{"compound": "ReO3-type WO3", "method": "AM05", "calculated widest gap in the density of states around E_F [eV]": 0.566, "calculated E_gap (HOMO-LUMO) [eV]": 0.566, "observed": "WO3 (P21/c): band gap = 2.7 eV"}
{"compound": "magnesium zinc oxide (MgZnO2)", "space_group": "P3m1, trigonal", "method": "PBE0@PBE", "calculated widest gap in the density of states around E_F [eV]": 4.008, "calculated E_gap (HOMO-LUMO) [eV]": 4.008, "observed": "Mg0.5Zn0.5O (alloy): band gap = 4.5 eV (film)"}
{"compound": "WSeTe", "space_group": "P63mc, hexagonal", "method": "LDA", "calculated widest gap in the density of states around E_F [eV]": 0.666, "calculated E_gap (HOMO-LUMO) [eV]": 0.666}
{"compound": "Mg3ZnO4", "space_group": "Pm-3m", "method": "HSEsol", "calculated widest gap in the density of states around E_F [eV]": 4.092, "calculated E_gap (HOMO-LUMO) [eV]": 4.092}
{"compound": "SiSe2", "space_group": "Ibam, orthorhombic", "method": "r2SCAN+D3(BJ)-ATM", "calculated widest gap in the density of states around E_F [eV]": 1.828, "calculated E_gap (HOMO-LUMO) [eV]": 1.828, "observed": "SiSe2 (phase not stated): band gap = 2.4 eV"}
{"compound": "ZnGeO3 ilmenite", "system": "neutral v_Ge, 40-atom cell", "method": "PBEsol", "calculated widest gap in the density of states around E_F [eV]": 2.001, "calculated E_gap (HOMO-LUMO) [eV]": 0.000}
{"compound": "cubic BaZrO3", "space_group": "Pm-3m, cubic", "system": "neutral v_Zr, 40-atom cell", "method": "PBEsol", "remark": "doubtful: the moment doesn't fit the electron count, so bands are partly filled on this k-mesh", "calculated widest gap in the density of states around E_F [eV]": 2.881, "calculated E_gap (HOMO-LUMO) [eV]": 0.000, "observed": "undoped BaZrO3 (Pm-3m): band gap = 4.93 eV (powder, diffuse reflectance)"}
{"compound": "SnSi7C8", "space_group": "F-43m, cubic", "method": "r2SCAN", "calculated widest gap in the density of states around E_F [eV]": 1.718, "calculated E_gap (HOMO-LUMO) [eV]": 1.718}
{"compound": "indium aluminum antimonide (In3Al5Sb8)", "space_group": "Pm, monoclinic", "method": "HSE06@PBE", "calculated widest gap in the density of states around E_F [eV]": 1.279, "calculated E_gap (HOMO-LUMO) [eV]": 1.279}
{"compound": "barium strontium titanium oxide (BaSrTi2O6)", "space_group": "I4mm, tetragonal", "method": "HSE06", "calculated widest gap in the density of states around E_F [eV]": 3.297, "calculated E_gap (HOMO-LUMO) [eV]": 3.297, "observed": "Ba0.5Sr0.5TiO3 (alloy, Pm-3m): optical gap = 3.05 eV (film, spin-coated at 5500 rpm on Si, annealed at 850 C, Tauc plot from reflectance)"}
{"compound": "anti-PbCl2-type Cs2Se", "method": "rSCAN", "calculated widest gap in the density of states around E_F [eV]": 2.516, "calculated E_gap (HOMO-LUMO) [eV]": 2.516}
{"compound": "monoclinic Y2O3", "space_group": "C2/m, monoclinic", "method": "r2SCAN", "calculated widest gap in the density of states around E_F [eV]": 4.557, "calculated E_gap (HOMO-LUMO) [eV]": 4.557, "observed": "Y2O3 (Ia-3): band gap = 5.6 eV (approximate value)"}
{"compound": "Sb2S3", "space_group": "R-3m, rhombohedral", "system": "neutral v_Sb, under +1.5% of biaxial strain in the (0001) plane, 35-atom cell", "method": "PBE+D3(BJ)", "calculated widest gap in the density of states around E_F [eV]": 0.511, "calculated E_gap (HOMO-LUMO) [eV]": 0.000, "observed": "undoped Sb2S3 (antimonite, Pnma): band gap = 1.7 eV"}
{"compound": "molybdenum thallium telluride (Mo3TlTe3)", "space_group": "P63/m, hexagonal", "system": "neutral Te_Mo, 28-atom cell", "method": "LAK", "calculated widest gap in the density of states around E_F [eV]": 0.310, "calculated E_gap (HOMO-LUMO) [eV]": 0.135}
{"compound": "GeBiSbTe4", "space_group": "R3m, rhombohedral", "method": "LDA", "calculated widest gap in the density of states around E_F [eV]": 0.269, "calculated E_gap (HOMO-LUMO) [eV]": 0.269, "observed": "GeBiSbTe4 (trigonal, R-3m): band gap = 0.2 eV"}
{"compound": "montroydite (HgO)", "space_group": "Pnma, orthorhombic", "system": "neutral v_O, 32-atom cell", "method": "HSE06", "calculated widest gap in the density of states around E_F [eV]": 2.548, "calculated E_gap (HOMO-LUMO) [eV]": 2.548, "observed": "undoped HgO (Pnma): band gap = 2.15 eV (300 K)"}
{"compound": "gallium aluminum oxide (Ga3AlO6)", "space_group": "R3, rhombohedral", "method": "HSE06@PBE", "calculated widest gap in the density of states around E_F [eV]": 4.668, "calculated E_gap (HOMO-LUMO) [eV]": 4.668, "observed": "Al0.5Ga1.5O3 (alloy, monoclinic beta, C2/m): band gap = 5.15 eV (film, XPS energy loss onset)"}
{"compound": "Zn2SSe", "space_group": "R3m", "system": "In substituting for Zn (next to 3 S and 1 Se), 1 in 14", "method": "PBEsol", "calculated widest gap in the density of states around E_F [eV]": 0.956, "calculated E_gap (HOMO-LUMO) [eV]": 0.000}
{"compound": "Ge3Si3N8", "space_group": "P-6, hexagonal", "method": "PBEsol0", "calculated widest gap in the density of states around E_F [eV]": 5.380, "calculated E_gap (HOMO-LUMO) [eV]": 5.380}
{"compound": "bismuth aluminum oxide (Bi3AlO6)", "space_group": "R3, rhombohedral", "system": "Sn_Bi (site 3 of 3), 1 in 9", "method": "PBE0@PBE", "remark": "doubtful", "calculated widest gap in the density of states around E_F [eV]": 1.698}
{"compound": "Mg2TiSiO6", "space_group": "Cm", "system": "neutral Mg vacancy (6-fold site), 30-atom cell", "method": "PBEsol", "calculated widest gap in the density of states around E_F [eV]": 2.557, "calculated E_gap (HOMO-LUMO) [eV]": 0.000}
{"compound": "Si6C5Ge", "space_group": "R3", "system": "N substituting for Ge, 1 in 4", "method": "AM05", "calculated widest gap in the density of states around E_F [eV]": 1.375, "calculated E_gap (HOMO-LUMO) [eV]": 0.000}
{"compound": "4H-ZnS", "method": "HSE03", "calculated widest gap in the density of states around E_F [eV]": 3.310, "calculated E_gap (HOMO-LUMO) [eV]": 3.310, "observed": "band gap = 3.85 eV (4H)"}
{"compound": "W2SSe3", "space_group": "P-1, triclinic", "system": "neutral v_Se (site 3 of 3), 24-atom cell", "method": "PBE0@PBE", "calculated widest gap in the density of states around E_F [eV]": 1.591, "calculated E_gap (HOMO-LUMO) [eV]": 1.591}